{"formula": "Mo3P", "sg": "C2/m", "xc": "r2SCAN", "volume [Å³/atom]": 15, "measured": "Mo3P (I-42m): volume 14.46 Å³/atom (173 K, diffraction)"}
{"formula": "ZnCuF5", "sg": "P2_1/c", "xc": "r2SCAN", "energy of formation [eV/atom]": -2.0}